Simulation summary

PET-OMAD-S (machine-learned potential) run on AgAlS2 (silver aluminum sulfide) in P3m1, under biaxial strain of +1% in the (10-10) plane finished: volume = 18.1 Å³/atom; vs experiment: unstrained AgAlS2 (P3m1): volume = 18.14 Å³/atom (diffraction)
r2SCAN0 run on HgAl4As4Se in R3m finished: calculated band gap = 2.81 eV
OFR2 run on InYAl in P63/mmc finished: energy of formation = -0.51 eV/atom
GGA-PBEsol run on K2NiF4-type Ca2SiO4 in I4/mmm, +2% biaxial strain in the (100) plane finished: energy relative to the unstrained cell = 8.297 meV/atom, mean in-plane stress, positive in tension = 6.094 GPa
r2SCAN+D3(BJ) run on ZnBiI in Cmcm, [001] axis strained uniaxially by +1.6% finished: lowest optical phonon at the zone centre (negative if imaginary) = 13.38 cm⁻¹
HSE06 hybrid DFT run on CaPdN in P42/mmc finished: calculated band gap = 0.00 eV
SevenNet-l3i5 (machine-learned potential) run on SrLaZn2Ga2 in P-3m1 finished: volume = 24.6 Å³/atom
HSE06 hybrid DFT run on ordered Cd0.2Zn0.8S0.6Te0.4 in R3m, (11-20)-plane biaxial strain: +1.5%, cell clamped out of plane finished: calculated band gap = 1.14 eV
MACE-MPA-0 (machine-learned potential) run on Zn2HfO4 in Cmmm finished: volume = 12.3 Å³/atom
HSE06 hybrid DFT run on SrNiF6 in R-3m, P = 4 GPa finished: calculated band gap = 4.07 eV
WC run on SrZn3Ga in I4mm (remark: doubtful: it includes the strain energy of another functional's geometry) finished: energy of formation = -0.29 eV/atom
HSE06 hybrid DFT run on ZrTi3Si4 in Cm, +2% uniaxial strain along [100], other dimensions held finished: density of states within about 0.2 eV of the Fermi level = 0.245 states/eV per atom, energy relative to the unstrained cell = 4.431 meV/atom, uniaxial stress, positive in tension = 4.584 GPa
GGA-PBEsol run on La2CuGe in Fm-3m finished: lowest optical phonon at the zone centre (negative if imaginary) = 55.16 cm⁻¹
HSE06 hybrid DFT run on HfVNi2Ge4 in P4mm (remark: doubtful) finished: energy of formation = -0.43 eV/atom
non-SCC DFTB (tight binding) run on stishovite (silica) in P42/mnm, [100] axis strained uniaxially by -3% finished: energy relative to the unstrained cell = 6.619 meV/atom, uniaxial stress, positive in tension = -9.460 GPa
SG4 run on FrCdCl3 in Pm-3m, +0.75% shear, axes [110] and [001] finished: energy relative to the unstrained cell = 0.063 meV/atom, shear stress = 0.105 GPa